Calculated properties

r2SCAN+rVV10 predicts that ScInTe2 [R-3m] has a volume of 30 Å³/atom.
r2SCAN meta-GGA gives tetragonal Sc₂₂Ge₂₀C [#107] (spin-restricted) a volume of 19 Å³/atom.
r2SCAN+U predicts that monoclinic Na₂Fe(SO₄)F₃ [#11] has a volume of 12 Å³/atom.
r2SCAN meta-GGA predicts that monoclinic AgIrS₂ [#11] has a volume of 20 Å³/atom.
r2SCAN meta-GGA gives 1T-PtTe₂ a volume of 26 Å³/atom. Experiment gives PtTe2 (P-3m1) a volume of 24.43 Å³/atom (diffraction).
r2SCAN meta-GGA gives cubic Ni₂₇AlSi₂₆ [#221] a volume of 11 Å³/atom.
r2SCANh gives triclinic Zn₈Ge₈Te₈SO₄₇ [#1] a volume of 11 Å³/atom.
r2SCAN+rVV10 gives rhombohedral CdIn₄Sb₄S [#160] a volume of 33 Å³/atom.
r2SCAN meta-GGA gives fcc Y [Fm-3m] (no spin) a volume of 33 Å³/atom. When Y (P63/mmc) is measured, the volume is 33.01 Å³/atom (diffraction).
r2SCAN meta-GGA predicts that Ag2NiF4 [P21/c] has a volume of 13 Å³/atom.
r2SCAN meta-GGA predicts that orthorhombic CaPdCd [#62] has a volume of 22 Å³/atom.
r2SCAN meta-GGA gives monoclinic TcAg₈Ge₇Si₈P₂₄ [#8] a volume of 20 Å³/atom.
r2SCAN+rVV10 predicts that monoclinic LiMnI₃ [#12] has a volume of 35 Å³/atom.
r2SCAN meta-GGA gives orthorhombic Y₂Cu₃ [#63] a volume of 20 Å³/atom.
r2SCANh predicts that Cs2GeCl6 [Fm-3m] has a volume of 31 Å³/atom. Experiment gives it a volume of 29.56 Å³/atom (diffraction).
r2SCAN+U gives KVSi2O6 [C2/c] a volume of 11 Å³/atom.
r2SCAN+rVV10 gives tetragonal Cd₂AuAlSe₄ [#121] a volume of 26 Å³/atom.
r2SCAN meta-GGA predicts that trigonal Ti₆Zn₂N [#164] (spin-restricted) has a volume of 15 Å³/atom.
r2SCAN meta-GGA gives orthorhombic Y₂Ge₃ [#71] a volume of 22 Å³/atom.
r2SCAN meta-GGA predicts that orthorhombic Y₃Ir₂Si₃ [#63] has a volume of 19 Å³/atom.
r2SCAN+U gives monoclinic Ac₃CoO₆ [#14] a volume of 16 Å³/atom.
r2SCAN meta-GGA predicts that orthorhombic Pt₃Sn₂Sb₄ [#61] has a volume of 23 Å³/atom.
HSE06 hybrid DFT predicts that tetragonal Ba₂CuGe₂O₇ [#113] has a volume of 16 Å³/atom.
r2SCAN meta-GGA gives cubic CrNi₂₇Si₂₆ [#221] a volume of 11 Å³/atom.
r2SCAN meta-GGA predicts that PrPd2In [P63/mmc] has a volume of 22 Å³/atom.
HSE06 hybrid DFT predicts that monoclinic K₂U₂O₇ [#14] has a volume of 17 Å³/atom. Measurements on K2U2O7 (P21) find a volume of 15.93 Å³/atom (diffraction).
r2SCAN meta-GGA predicts that HgCd4O5 [R-3m] has a volume of 14 Å³/atom.
r2SCAN+rVV10 predicts that Ti₂CS MAX phase has a volume of 12 Å³/atom. In experiments on it, the volume is 12.49 Å³/atom (diffraction).
r2SCAN meta-GGA predicts that tetragonal TaAu₈ [#139] has a volume of 18 Å³/atom.
r2SCAN meta-GGA predicts that perovskite InCrO₃ has a volume of 10 Å³/atom.
r2SCAN meta-GGA predicts that cubic LiCo₂Ga [#225] (spin-restricted) has a volume of 11 Å³/atom.
r2SCAN meta-GGA predicts that tetragonal Ti₄NH [#109] has a volume of 12 Å³/atom.